| Crystal | Symmetry | System | Theory | Remark | ΔE_f [eV/atom] | experimental value |
|---|---|---|---|---|---|---|
| MoReS4 | - | sheet | DFT (r2SCAN) | doubtful: it includes the strain energy of another functional's geometry | -0.65 | - |
| InGaS2 | P4/mmm, tetragonal | - | DFT-PBEsol | - | -0.43 | - |
| In3Al2As5 | Cm, monoclinic | - | DFT (r2SCAN) | - | -0.48 | - |
| ZnSnO2 | P4mm | - | MACE-MPA-0 (machine-learned potential) | doubtful: it includes the strain energy of another functional's geometry | -1.27 | - |
| W2SSe3 | - | sheet | SCAN | doubtful: it includes the strain energy of another functional's geometry | -0.57 | - |
| InGa3Te4 | P3m1, trigonal | - | DFT (LDA) | - | -0.29 | - |
| hexagonal BaZrSe3 | P63/mmc | - | optB88-vdW | doubtful: it includes the strain energy of another functional's geometry | -1.69 | - |
| Li8TaO6 | R-3, rhombohedral | - | DFT (LDA) | doubtful: it includes the strain energy of another functional's geometry | -2.24 | - |
| Na4MgCu | I422, tetragonal | - | PET-OMAD-S (machine-learned potential) | - | 0.17 | - |
| IrAl | Pnma | - | DFT-PBE | doubtful: it includes the strain energy of another functional's geometry | -0.61 | IrAl (Pm-3m): formation enthalpy -185.5 kJ/mol (powder, direct synthesis calorimetry) |
| VSiC2 | P-4m2, tetragonal | - | PET-OMat-S (machine-learned potential) | - | 0.13 | - |
| Pd2Ir2GeSi | P-6m2 | - | MACE-MPA-0 (machine-learned potential) | - | -0.18 | - |
| Hg2Mn4Se5Te | P3m1, trigonal | - | SevenNet-l3i5 (machine-learned potential) | - | -0.30 | - |
| CsGeI2Br | Fmmm, orthorhombic | - | DFT-PBE | - | -0.98 | - |
| W2CoCu | P4/mmm | - | DFT-PBEsol | - | 0.21 | - |
| Sb2S2Te | I41md | - | DFT-PBEsol | - | -0.05 | - |
| PbSi4Ge5 | I-4m2, tetragonal | - | r2SCAN+rVV10 | doubtful: it includes the strain energy of another functional's geometry | 0.11 | - |
| TaNbP2 | Cm, monoclinic | - | DFT-PBE | - | -0.70 | - |
| Pb2HfZrO6 | P4/mmm, tetragonal | - | SevenNet-l3i5 (machine-learned potential) | - | -2.46 | - |
| Ge2SbGaTe5 | P3m1 | - | DFT-PBEsol | doubtful: it includes the strain energy of another functional's geometry | -0.12 | - |
| TiCu | R-3m, rhombohedral | - | revTPSS | doubtful: it includes the strain energy of another functional's geometry | 0.14 | TiCu (P4/nmm): formation enthalpy -22.2 kJ/mol (powder, calorimetry) |
| Al6P5As | P3m1, trigonal | - | vdW-DF-C09 | - | -0.57 | - |
| CdZnSSe | Pmm2 | - | LAK | - | -0.93 | - |
| AuSn3 | Fm-3m, cubic | - | DFT-PBE | - | 0.06 | - |
| Al2TeO6 | Cmmm, orthorhombic | - | MACE-MPA-0+D3(BJ) (machine-learned potential) | - | -2.33 | - |
| In7PAs5Sb | R3m, rhombohedral | - | TPSS | doubtful: it includes the strain energy of another functional's geometry | -0.16 | - |
| K2NiF4-type calcium orthosilicate | - | - | SevenNet-0 (machine-learned potential) | - | -2.93 | Ca2SiO4 (β (larnite), P21/c): formation enthalpy -2255 kJ/mol, or -3.339 eV/atom (298.15 K) |
| In4AlN5 | R3m, rhombohedral | - | PET-MAD-S 1.6 (machine-learned potential) | - | -0.34 | - |
| Sn2Si3C5 | R3m, rhombohedral | - | DFT-PBEsol | - | 0.31 | - |
| ZrHf2SiO8 | Pm | - | DFT (LDA) | doubtful: it includes the strain energy of another functional's geometry | -3.51 | - |
| LaBiAl2O6 | R32, rhombohedral | - | DFT (r2SCAN) | - | -2.93 | - |
| CrVBi2 | P-3m1 | - | PET-OMat-S (machine-learned potential) | - | 0.39 | - |